First-principles data

r²SCAN gives CaPdGa3 in I4mm an absolute value of eQV_zz/h at the palladium nucleus of 42.4 MHz and a highest nuclear quadrupole resonance frequency of palladium of 12.7 MHz.

In the lab, SiO2 (P41212) shows a field gradient asymmetry of 0.125 (for O) and a quadrupole coupling of 5.3 MHz (for O, for ¹⁷O). r²SCAN gives α-quartz SiO2 in P3221 an electric field gradient V_zz at Si of 0.75 ×10²¹ V/m², a Si-site field-gradient asymmetry parameter of 0.57, an electric field gradient V_zz at O of 9.10 ×10²¹ V/m², an O-site field-gradient asymmetry parameter of 0.20, an absolute value of eQV_zz/h at the oxygen nucleus of 5.63 MHz and a highest nuclear quadrupole resonance frequency of oxygen of 1.68 MHz.

r²SCAN gives rhombohedral Rh₄Mg₃Th in R3̄m an electric field gradient V_zz at Th of 15.2 ×10²¹ V/m², a Th-site field-gradient asymmetry parameter of 0.00, an absolute value of eQV_zz/h at the thorium nucleus of 1145 MHz and a highest nuclear quadrupole resonance frequency of thorium of 344 MHz.

r²SCAN predicts that rhombohedral Rh₃Y₄ in R3̄m has a reflectance at 450 nm of 38 %, a reflectance at 550 nm of 51 %, a reflectance at 633 nm of 55 % and a reflectance at 650 nm of 56 %.

HSE06 gives monoclinic Sb₃O₄F in Cc a calculated bandgap of 3.65 eV.

r²SCAN predicts that monoclinic Ga₃Pt₈La₃ in C2/m has an E_f of -1.07 eV/atom.

r²SCAN+rVV10 gives monoclinic aluminum monotelluride in C2/m a V/N of 33.7 Å³ per atom.

r²SCAN+rVV10 shifted to the HSE06 gap gives Rb3Ca2USe6 in C2/m a refractive index at 589 nm normal to the ab plane of 2.27, an index of refraction at 6° to the b-axis for a wavelength of 589 nm of 2.39 and an index of refraction at 6° to the a-axis for a wavelength of 589 nm of 2.40.

r²SCAN+U gives AgNi2RuO6 in R3 a mean Bader charge on silver atoms of 1.15 e, a mean Bader charge on nickel atoms of 1.36 e, a mean Bader charge on ruthenium atoms of 2.12 e and a mean Bader charge on oxygen atoms of -1.00 e.

r²SCAN predicts that tetragonal Ga₅Ir₂Ba₂ in P4/mmm has a number of 5p electrons per barium atom in filled states of 5.9, an occupied Ba 5p band centre relative to E_F of -14.39 eV, a number of 5d electrons per iridium atom in filled states of 8.0, an occupied Ir 5d band centre relative to E_F of -3.51 eV, a number of 4s electrons per gallium atom in filled states of 1.4 and an occupied Ga 4s band centre relative to E_F of -6.68 eV.

r²SCAN predicts that hexagonal Ni₃MnMg₂ in P6₃/mmc has a number of 3d electrons per manganese atom in filled states of 5.8, an occupied Mn 3d band centre relative to E_F of -2.76 eV, a number of 3d electrons per nickel atom in filled states of 9.0 and an occupied Ni 3d band centre relative to E_F of -1.84 eV.

As measured, Bi2Te3 (alpha, rhombohedral tetradymite, R-3m) has a bulk modulus of 32.5 GPa. r²SCAN+rVV10 predicts that rhombohedral bismuth telluride in R3̄c has a B_0 of 42 GPa.